{"formula": "CsMg4SnSb2", "sg": "P4/mmm", "xc": "DFT-r2SCAN", "V/N [Å³ per atom]": 32.0}
{"formula": "RbCaF₃", "sg": "Pm-3m", "xc": "r2SCAN+rVV10", "V/N [Å³ per atom]": 17.3, "measured": "volume = 17.56 Å³/atom (diffraction)"}
{"formula": "LiScC₂", "sg": "Immm", "xc": "DFT-r2SCAN", "V/N [Å³ per atom]": 11.5}
{"formula": "LiH₄Cl₅", "sg": "I-4", "xc": "DFT-r2SCAN", "V/N [Å³ per atom]": 19.4}